Simulation summary

the PtEuGe(001) surface (space group P213) (t_film = 9.7 Å) was studied in r2SCAN, where its calculated energy band gap equals 0.0 eV. Experiment gives bulk PtEuGe (P213) a band gap of 0 eV (metallic, no gap).

A (001) thin film of scandium arsenide (about 14 Å thick, with lutetium in place of the outermost scandium) was studied in HSE06, where its calculated energy band gap equals 0.0 eV.

the Mn6Ge2P(10-10) surface (space group P-62m) (t_film = 16.4 Å) was studied in r2SCAN, where its calculated energy band gap equals 0.0 eV.

Within HISS, HfScN (space group P3m1) is found to have a calculated energy band gap of 0.0 eV.

Within HSE06, GaYI4 (space group C2/m) is found to have a calculated energy band gap of 1.9 eV.

the Al3In2PdY3(10-10) surface (space group P-62m) (t_film = 18.5 Å) was studied in HISS, where its calculated energy band gap equals 0.0 eV.

the Ga2Y2Mg(100) surface (space group P4/mbm) (t_film = 7.3 Å) was studied in HISS+SOC, where its calculated energy band gap equals 0.0 eV.

the Ba2SeTe(110) surface (space group P4/mmm) (t_film = 16.9 Å) was studied in HSE06, where its calculated energy band gap equals 2.5 eV.

Within r²SCAN+D4, AlLuF6 (space group Fm-3m) is found to have a calculated energy band gap of 7.6 eV.

the Pt6Cr2B(111) surface (space group Fm-3m) (t_film = 18.4 Å) was studied in PBEsol+DMFT, where its calculated energy band gap equals 0.0 eV.

A two-dimensional structure of arsenic trioxide (space group P21) (2-layer) was studied in r²SCAN-L, where its calculated energy band gap equals 3.8 eV. In experiments on bulk As2O3 (phase not stated), the band gap is 4.0 eV.

Within HSE06, SnAlS2 (space group R-3m) is found to have a calculated energy band gap of 0.0 eV.